| crystal | space group | system | theory | remark | result | expt. |
|---|---|---|---|---|---|---|
| rock-salt scandium mononitride | Fm3̄m | - | GGA-PBEsol | without LO-TO splitting | highest zone-center phonon 304 cm⁻¹ | ScN (Fm-3m): highest zone-centre phonon 340.7 cm⁻¹ (film, spectroscopic ellipsometry) |
| YPb₃ | Pm3̄m | - | LDA | - | formation energy -0.42 eV per atom | formation enthalpy -112.1 kJ/mol (direct isoperibol calorimetry) |
| LuMn3Ni4O12 | Im-3 | - | r²SCAN | - | magnetic moment 0.80 μB per atom | - |
| K2ZrWO6 | P4/mmm | - | WC | - | density of states within about 0.2 eV of the Fermi level 0.098 states/eV per atom | - |
| KVOTe | Pmm2 | - | HSE | - | largest spin moment on one atom 2.198 μB | - |
| ordered PbHf₀.₅Ti₀.₅O₃ | I4/m | -2.25% (001) biaxial strain | GGA-PBE | - | energy relative to the unstrained cell 12.17 meV/atom; mean in-plane stress, positive in tension -6.452 GPa | - |
| cubic CaZrO3 | Pm-3m | at 3 GPa | rigid-ion Morse (force field) | without LO-TO splitting | highest zone-center phonon 959 cm⁻¹ | - |
| zinc-blende MgSe | F-43m | - | PET-OMat-S (machine-learned potential) | - | shear modulus (Hill average) 15.49 GPa; Young's modulus (Hill average) 41.72 GPa; elastic constant C11 57.48 GPa; elastic constant C12 39.22 GPa; elastic constant C44 22.08 GPa; Poisson's ratio (Hill average) 0.346 | - |
| GaScO3 | C2/m | on the lattice of GaAlO3 | GGA-PBE | - | electron effective mass 0.51 electron masses | - |
| EuSnN₂ | P3m1 | -0.8% (0001) biaxial strain | GGA-PBEsol | doubtful: the average over energy may be far from the value at the Fermi level itself, and can even change the other way | density of states within about 0.2 eV of the Fermi level 1.023 states/eV per atom | - |
| CdI2-type titanium ditelluride | - | +2% (0001) biaxial strain | PBE+D3(BJ) | - | lattice constant a 3.772 Å; lattice constant c 6.297 Å; density 6.484 g/cm³; mean distance to the nearest neighbour 2.762 Å; shortest distance from Te to its first shell of neighbours 2.762 Å; longest distance from Te to its first shell of neighbours 2.762 Å | unstrained TiTe2 (hexagonal, P-3m1): a = 3.77, c = 6.49 Å, density 6.34 g/cm³ |
| rock-salt titanium mononitride | Fm3̄m | +1.5% (110) biaxial strain | LDA | - | volume 9.3 Å³ per atom | unstrained TiN (Fm-3m): volume 9.49 Å³/atom (diffraction) |
| Cd₆HgTe₇ | R3m | -3% uniaxial deformation along [0001] | GGA-PBE | - | lattice constant a 4.733 Å; lattice constant c 77.97 Å; density 5.824 g/cm³; mean distance to the nearest neighbour 2.845 Å; shortest distance from Te to its first shell of neighbours 2.841 Å; longest distance from Te to its first shell of neighbours 2.872 Å | - |
| Pd₃Sn₂Sb₂ | Cm | - | PET-OMat-S (machine-learned potential) | - | formation energy -0.41 eV per atom | - |
| C₃Si | P3m1 | - | SevenNet-l3i5 (machine-learned potential) | - | formation energy 0.54 eV per atom | - |
| Hg3ZnCdSeTe4 | Cm | +0.8% biaxial strain in the (010) plane | Stillinger-Weber (force field) | - | energy relative to the unstrained cell 0.941 meV/atom; mean in-plane stress, positive in tension 0.597 GPa | - |